First-principles data

compound; symmetry; case; functional; remark; result; lab value
Co3Mn; Pm-3m; +1% equibiaxial strain in (001); r2SCAN; doubtful; "DOS within ~0.2 eV of E_F 1.917 states/eV per atom; ⟨v_F⟩ 2.181 10⁵ m/s"; -
SnBiSbTe4; -; sheet; HSE06; -; computed lowest direct band-gap energy E_dir 1.038 eV; -
WMoS4; -; sheet; HSEsol; -; computed bandgap energy 2.41 eV; -
PZT 50/50; Imm2; strained +0.75% in shear between [001] and [010]; PBEsol; -; electron effective mass m* 0.90 m₀; -
ordered Sn0.75Ge0.25Se; I4/mmm; -; MACE-MPA-0 (machine-learned potential); doubtful: the cells may differ in a second way, such as a distortion that only some of them made, so their differences needn't come from the stated change; energy relative to the ordered P4/mmm structure 0.752 meV/atom; -
Pb2ZrSnSe6; Cm; -; PBEsol; -; mean atomic volume 31.1 Å3/atom; -
GaAlNP; Pmm2; +2% biaxial strain in the (001) plane; LDA; -; mean atomic volume 15.1 Å3/atom; -
PtNi2Al3; Fmm2; uniaxial strain ε = +2.4% along [100]; r2SCAN; -; "a-axis lattice constant 4.852 angstrom; unit-cell edge length b 8.227 angstrom; cell parameter along the c axis 8.117 angstrom; density ρ 8.065 g/cc; average nearest-neighbour interatomic distance 2.434 angstrom; shortest Al–neighbor distance in the first coordination shell 2.424 angstrom"; -
1T-SnSe2; P-3m1; -3% biaxial strain in the (0001) plane; SevenNet-0+D3(BJ) (machine-learned potential); -; lowest q = 0 optical phonon frequency ν_opt (minus sign if imaginary) 118.8 cm^-1; -
Sc2InGaO6; Cm; -; PBEsol; -; electron effective mass m* 0.40 m₀; -
MgCdGe2O6; R3; -; r²SCAN+D3(BJ); doubtful: it includes the strain energy of another functional's geometry; E_form -2.04 eV/atom; -
Ga2TeSe; -; sheet; r2SCAN; -; computed bandgap energy 1.71 eV; -
NbSn3S8; Pm; -; rev-vdW-DF2; -; E_form -0.64 eV/atom; -
BiScSe2Te; R3m; -; GW (G₀W₀@PBEsol); -; computed bandgap energy 1.86 eV; -
ZrPtSe4; P2/m; +2.25% shear strain between [001] and [010]; PBE+D3(BJ); -; computed bandgap energy 0.00 eV; -
cubic perovskite calcium zirconate; -; -; LAK; -; computed lowest direct band-gap energy E_dir 4.384 eV; -
Zr2SiN4; Pm; -; PBEsol; -; "density ρ 4.365 g/cc; average nearest-neighbour interatomic distance 1.888 angstrom; a-axis lattice constant 8.234 angstrom; unit-cell edge length b 3.294 angstrom; cell parameter along the c axis 8.380 angstrom; ∠(a, c) of the conventional cell 116.8 degrees"; -
iron selenide; P6_3/mmc; uniaxial strain ε = +1.5% along [1-100]; PBEsol; -; mean atomic volume 14.8 Å3/atom; unstrained FeSe (P63/mmc): volume = 17.02 Å³/atom (diffraction)
ordered Ga0.5Al0.5P; P-4m2; uniaxial strain ε = +1.5% along [001]; LDA; -; "E_strain 1.269 meV/atom; uniaxial stress (+ tensile, − compressive) 1.407 GPa"; -
KInH2O2; Amm2; -; WC; -; electron effective mass m* 0.59 m₀; -
yttrium scandate; P3m1; -; PBEsol; -; electron effective mass m* 0.95 m₀; -
Pd2NCl; P-4m2; -; PET-OMat-S (machine-learned potential); -; mean atomic volume 15.8 Å3/atom; -
BiIn3O6; R3; -; PBEsol; -; computed lowest direct band-gap energy E_dir 2.287 eV; -
lanthanum scandate; P6_3/mmc; -; HSE06; -; computed bandgap energy 4.92 eV; LaScO3 (Pnma): band gap = 6.0 eV (onset of optical conductivity)